Simulation summary

Q: What does GLLB-SC give for ScInGaAlAs4 in Pm (at 2 GPa)?
A: The hole mass (harmonic mean over directions) is 0.195 m_e.

Task: estimate the SCAN result for Sn5Pb3Si2 in Imm2 (biaxially strained by -3% in the (010) plane).
Answer: volume 32.3 Å³ per atom

Q: What does PET-OMAD-S (machine-learned potential) give for C54 RuAl2 (biaxially strained by -1% in the (001) plane)?
A: The volume is 13.5 Å³ per atom.

Q: What does PET-MAD-S 1.6 (machine-learned potential) give for WTiCSi in R3m?
A: The elastic constant C44 is 109.6 GPa, the Poisson's ratio (Hill average) is 0.292, the longitudinal speed of sound in a polycrystal is 6.112 km/s, the transverse speed of sound in a polycrystal is 3.312 km/s and the elastic Debye temperature is 469.5 K.

Q: What does r2SCAN-L give for SrMg2Ta2O8 in R3m?
A: The electron effective mass is 0.52 electron masses.

Q: What does DFT-PBEsol give for Hf2MoCo6Al3 in P4/mmm ((001)-plane biaxial strain: +3.6%, cell clamped out of plane)?
A: The mean distance to the nearest neighbour is 2.614 Å, the shortest distance from Mo to its first shell of neighbours is 2.601 Å and the longest distance from Mo to its first shell of neighbours is 3.092 Å.

Q: What does N12-SX give for FrKNaAs in P-3m1?
A: The calculated smallest direct gap is 0.207 eV.

Q: What does DFT (r2SCAN) give for MnCu2Ga in Fm-3m (initial symmetry I4/mmm)?
A: The volume is 13.0 Å³ per atom.

Task: estimate the DFT-PBEsol result for Sr3TiFe2O9 in P4/mmm (ε_[110] = +0.8%, uniaxial).
Answer: volume 11.2 Å³ per atom

Task: estimate the DFT (r2SCAN) result for RhHf in Pm-3m.
Answer: volume 17.1 Å³ per atom
As measured, RhHf (Pm-3m) has a volume of 16.80 Å³/atom (diffraction).

Q: What does DFT-PBEsol give for BaAl2Ga2O7 in P63/m (at 4.5 GPa)?
A: The electron effective mass is 0.37 electron masses.

Task: estimate the DFT-PBEsol result for InVO4 in Cmcm (+2% biaxial strain in the (001) plane).
Answer: electron effective mass 2.08 electron masses

Task: estimate the r2SCAN+rVV10 result for C10H14FeN4O12 in P-1 (at 4 GPa).
Answer: longest distance from Fe to its first shell of neighbours 2.109 Å and change in volume -10.92 %

Task: estimate the DFT (r2SCAN) result for Pd2CuSn in Fm-3m (keeping the Ni2CuSn lattice).
Answer: lowest optical phonon at the zone centre (negative if imaginary) 198.6 cm⁻¹

Q: What does HSE06+D3(BJ) give for Mo3S2Se4 in Cm (biaxially strained by +1.5% in the (001) plane)?
A: The calculated smallest direct gap is 1.929 eV.

Task: estimate the PET-OMAD-S (machine-learned potential) result for Zr2Mo3WO16 in P1 (biaxially strained by -0.5% in the (001) plane).
Answer: energy relative to the unstrained cell 0.368 meV/atom and mean in-plane stress, positive in tension -0.942 GPa